First-principles data

sodium palladium carbide (Na2PdC2) (P-3m1), -1.2% [0001] uniaxial strain | HSE12s | theoretical smallest direct gap 1.758 eV; vs measured: unstrained Na2PdC2 (P-3m1): smallest direct gap 2.09 eV (powder, diffuse reflectance)
sodium scandium copper chloride (NaScCu2Cl6) (R-3) | DFT (PBEsol) | static dielectric constant 8.8